At the MACE-MPA-0+D3(BJ) (machine-learned potential) level, Al2O4Zn spinel (space group Fd-3m, cubic) shows a volume of 9.6 Å³ per atom. In the lab, it shows a volume of 9.44 Å³/atom (diffraction).
At the PET-OMat-S (machine-learned potential) level, Al4As3In2P3 (space group P3m1, trigonal) shows a volume of 24.0 Å³ per atom.
According to GGA-PBEsol, ordered Zr0.5Ti0.5GeO4 (space group Immm, orthorhombic) has a volume of 10.5 Å³ per atom.
According to GGA-PBE, perovskite YTiO3 (space group Pnma) has a volume of 11.7 Å³ per atom. As measured, it has a volume of 11.55 Å³/atom (293 K, diffraction).
According to rev-vdW-DF2, BiSb5Te9 (space group Cm, monoclinic) has a volume of 33.1 Å³ per atom.
At the GGA-PBEsol level, Al6LaY (space group P-6m2, hexagonal) shows a volume of 20.4 Å³ per atom.
According to DFT-LDA, ordered Sn0.25Si0.75 (space group P3m1, trigonal) has a volume of 22.6 Å³ per atom.
At the SevenNet-0 (machine-learned potential) level, InGaAl2O6 (space group Cm) shows a volume of 11.3 Å³ per atom.
At the GGA-PBE level, ordered Sn0.375Ge0.625 (space group P-43m, cubic) shows a volume of 28.5 Å³ per atom.
According to optB88-vdW, ordered Mg0.5Zn0.5Se (space group P4/mmm, tetragonal) has a volume of 20.5 Å³ per atom.
According to GGA-PBEsol, zinc-blende NSc (space group F-43m, cubic) has a volume of 14.2 Å³ per atom. Experiment gives NSc (Fm-3m) a volume of 10.94 Å³/atom (diffraction).
At the SevenNet-0+D3(BJ) (machine-learned potential) level, Hf2ZrS2Se4 (space group Cm) shows a volume of 23.2 Å³ per atom.
According to MACE-MPA-0 (machine-learned potential), ordered AlP0.75As0.25 (space group R3m, rhombohedral) has a volume of 21.3 Å³ per atom.
According to optB88-vdW, BaN2 (space group C2/c, monoclinic) has a volume of 18.5 Å³ per atom. As measured, it has a volume of 18.37 Å³/atom (295 K, diffraction).
According to r²SCAN, As4PdPt (space group P-1, triclinic) has a volume of 20.0 Å³ per atom.
At the PET-MAD-S 1.6+D3(BJ) (machine-learned potential) level, rhombohedral S2W shows a volume of 17.9 Å³ per atom. Experiment gives S2W (R3m) a volume of 17.74 Å³/atom (diffraction).
According to GGA-PBEsol, BiNbO12Pb4Sc2 (space group Pmm2, orthorhombic) has a volume of 14.0 Å³ per atom.
At the PET-OMAD-S (machine-learned potential) level, Pd2GeSi (space group P21/m) shows a volume of 15.2 Å³ per atom.
At the PET-MAD-S 1.6 (machine-learned potential) level, AsCaHg (space group P-62m, hexagonal) shows a volume of 24.0 Å³ per atom.
According to GGA-PBEsol, half-Heusler AsLiZn (space group F-43m, cubic) has a volume of 17.0 Å³ per atom.
According to SevenNet-0 (machine-learned potential), MgSiO3 (space group C2/m) has a volume of 10.4 Å³ per atom. Experiment gives MgSiO3 (Pbca) a volume of 10.42 Å³/atom (diffraction).
At the PBEsol+D3(BJ) level, wurtzite CdTe shows a volume of 33.5 Å³ per atom. Experiment gives CdTe (F-43m) a volume of 34.01 Å³/atom (diffraction).
At the SevenNet-l3i5 (machine-learned potential) level, CrB-type GeY (space group Cmcm, orthorhombic) shows a volume of 23.0 Å³ per atom.
According to r2SCAN+D3(BJ), BaCdFP (space group P4/nmm, tetragonal) has a volume of 22.1 Å³ per atom.
At the GGA-PBEsol level, CsKSe (space group F-43m, cubic) shows a volume of 42.8 Å³ per atom.
According to PET-OMat-S+D3(BJ) (machine-learned potential), Hf2Se6Zr (space group C2/m, monoclinic) has a volume of 24.3 Å³ per atom.
At the r²SCAN level, C (space group Fd-3m, cubic) shows a volume of 5.7 Å³ per atom. As measured, it has a volume of 5.67 Å³/atom (293 K, diffraction).
At the PET-OMAD-S (machine-learned potential) level, Be2Mn (space group P63/mmc, hexagonal) shows a volume of 8.2 Å³ per atom.
According to DFT-LDA, FeGaF5 (space group C2/m) has a volume of 12.2 Å³ per atom.
According to PET-MAD-S 1.6 (machine-learned potential), ordered Ge0.5Si0.5O2 (space group P21, monoclinic) has a volume of 14.5 Å³ per atom.
According to GGA-PBEsol, B2C3Th3 (space group P2/m, monoclinic) has a volume of 15.4 Å³ per atom.
At the PET-OMat-S+D3(BJ) (machine-learned potential) level, tetragonal BiLaOS2 shows a volume of 22.4 Å³ per atom.